Computed values

r²SCAN run on La1 Ni1 Si1 [I4₁md], neutral lanthanum monovacancy (V(La)), 30-atom cell (remark: doubtful: the average over energy may be far from the value at the Fermi level itself, and can even change the other way) finished: density of states within about 0.4 eV of the Fermi energy = 0.711 states/eV per atom
SevenNet-0 (machine-learned potential) run on Al1 In2 N5 Sc2 [Imm2], (010) surface, 9.1 Å film finished: surface energy = 0.56 J m⁻²
r²SCAN+D3(BJ) run on Sb4Se3Te3 [P1], neutral Sb vacancy (site 2 of 4), 30-atom cell, from the pure elements (remark: doubtful) finished: formation enthalpy = 1.49 eV
PBE run on Al1 As3 Ga1 In1 [Imm2], (100) surface, 8.3 Å film finished: ionization energy = 5.00 eV
PBE run on Ba1 Hf1 Te3 [Pnma], (100) surface, 12.0 Å film finished: CBM depth below vacuum = 4.36 eV
PBE run on Mg4 N8 Si3 Sn1 [C2], neutral tin-on-magnesium antisite (Sn(Mg)) (site 1 of 3), 32-atom cell finished: avg. 1NN radial relaxation around the defect (+ outward, − inward) = 0.215 Å, maximum change in position of a host atom = 0.313 Å
PBEsol run on MnZn [Pm-3m], (110) surface, 6.2 Å film (remark: doubtful) finished: spin polarization near the Fermi level = -56.04 %
r²SCAN run on InGa5P6 [P3m1], Ge substituting for Ga (site 3 of 5), 1 in 15 (remark: doubtful) finished: M_tot per cell = 0.250 μ_B, maximum local spin moment = 0.037 μ_B
PBEsol run on Al2 In2 S1 Se5 [C2] (remark: doubtful: the gap is so narrow that the bands may be inverted) finished: conduction-band effective mass = 0.06 m_0
PET-OMAD-S (machine-learned potential) run on Mg3La [Fm-3m] finished: longitudinal wave velocity of the polycrystalline aggregate = 4.129 km/s, transverse acoustic velocity vT in polycrystalline form = 2.263 km/s, Debye temperature ΘD from the average sound velocity = 253.6 K
PBEsol run on Hf1 O4 Zr1 [I4̄m2], (100) surface, 8.0 Å film finished: theoretical minimum direct band gap = 4.262 eV
LDA run on Al3 Ga1 O6 [R3], neutral aluminum monovacancy (V(Al)) (site 3 of 3), 40-atom cell, from the pure elements finished: formation enthalpy = 12.92 eV
HSE06@PBE run on Mo1 Se1 Te1 [P6̄m2] finished: theoretical maximum bandgap in the neighbourhood of the Fermi energy = 0.954 eV, theoretical HOMO-LUMO gap = 0.954 eV
SCAN run on Al10 Mo1 Nb1 [R3̄], neutral molybdenum-on-niobium antisite (Mo(Nb)), 48-atom cell, from the pure elements (remark: doubtful: it includes the strain energy of another functional's geometry) finished: formation enthalpy = 0.07 eV
vdW-DF-cx run on Al1 As1 Ga2 Sb2 [P3m1], (112̄0) surface, 8.6 Å film finished: ionization energy = 4.87 eV
PBE run on B2S2Te, neutral B-on-Te antisite in a sheet, 35-atom cell finished: z_max − z_min of the atomic positions = 6.566 Å, avg. 1NN radial relaxation around the defect (+ outward, − inward) = -0.866 Å, maximum change in position of a host atom = 1.148 Å
PBE run on Ni1 Pt1 Si2 [Pmn2₁], (100) surface, 3.5 Å film finished: density of states within about 0.2 eV of the Fermi energy = 0.608 states/eV per atom
r²SCAN run on C, sheet (remark: doubtful) finished: work function = 4.27 eV
optB88-vdW run on C3 Nb1 Ta2 [P3̄m1], (101̄0) surface, 8.2 Å film finished: density of states within about 0.2 eV of the Fermi energy = 0.354 states/eV per atom
PBE+D3(BJ) run on Al2 Si2 Sr1 [P3̄m1], (101̄1) surface, 13.0 Å film (remark: doubtful) finished: density of states within about 0.2 eV of the Fermi energy = 0.059 states/eV per atom
PBE run on Pd1 Se2 [Pa3̄], (100) surface, 9.3 Å film finished: work function = 4.83 eV [measured: Pd1 Se2 (puckered pentagonal layered, Pbca): work function = 4.88 eV (film, 20 layers, Kelvin probe force microscopy)]
PBE run on In [I4/mmm], (101) surface, 11.1 Å film finished: density of states within about 0.2 eV of the Fermi energy = 0.450 states/eV per atom
PBEsol+D3(BJ)+SOC run on Cu1 Se1 [P4/nmm], sheet, 2 layers finished: work function = 5.51 eV
PET-OMat-S+D3(BJ) (machine-learned potential) run on Cl3 Y1 [P6₃/m] finished: V/N = 23.3 Å³/atom [measured: Cl3 Y1 (C2/m): volume = 31.05 Å³/atom (diffraction)]
PBE run on Na4SeSO8 [F222] finished: Hill shear modulus = 20.46 GPa, VRH Young's modulus = 52.21 GPa, ω_max(Γ) of the simulation cell = 1041 cm-1, formation energy referenced to the Fddd phases of Na₂SO₄ and Na₂SeO₄ = 3.309 meV atom⁻¹, polycrystalline Poisson's ratio ν (Hill average) = 0.276, longitudinal wave velocity of the polycrystalline aggregate = 4.845 km/s
PBE run on Al4 As1 P3 [R3m], neutral phosphorus monovacancy (V(P)) (site 1 of 3), 32-atom cell (remark: doubtful: the moment doesn't fit the electron count, so bands are partly filled on this k-mesh) finished: M_tot per cell = 0.556 μ_B, maximum local spin moment = 0.033 μ_B
PBE+D3(BJ) run on Mo1 S3 Te1 W1 [P6̄m2], arsenic substituting for sulfur (As(S)) (site 1 of 3), 1 in 18 (remark: doubtful) finished: M_tot per cell = 0.248 μ_B, maximum local spin moment = 0.031 μ_B
r²SCAN run on costibite (CoSbS), (100) surface, 3.6 Å film finished: CBM depth below vacuum = 4.61 eV
PET-MAD-S 1.6 (machine-learned potential) run on Ge3 S2 Se6 Sn1, sheet finished: mixing energy relative to isostructural Sn₂SSe₃ and Ge₂SSe₃ sheets = 17.44 meV atom⁻¹
r²SCAN run on Al3 In1 [I4/mmm], (100) surface, 4.2 Å film finished: work function = 4.44 eV
rev-vdW-DF2 run on Ge2 S1 Se1 [P2₁/m], sheet, 2 layers finished: average distance from each atom to its closest neighbor = 2.478 Å, z_max − z_min of the atomic positions = 8.170 Å, mean interlayer distance = 5.477 Å
PET-OMat-S (machine-learned potential) run on Al1 Au1 Te2 [P3m1], (112̄0) surface, 8.8 Å film finished: surface energy = -0.05 J m⁻²